We ran DD-r2SCANH with spin-orbit coupling on CsBa₂Ta₃O₁₀ [P4/mmm] and found that its calculated band gap is 4.41 eV.
We ran HSE06 on MgH₂ [C2/m] and found that its calculated band gap is 5.42 eV.
As measured, NiSbS (P213) has a band gap of 0 eV (metallic, no gap). When NiSbS [P213] is calculated with r2SCAN+rVV10, the calculated band gap is 0.00 eV.
We ran GGA-PBEsol on BaPd₂Al₂ [P4/nmm] and found that its calculated band gap is 0.00 eV.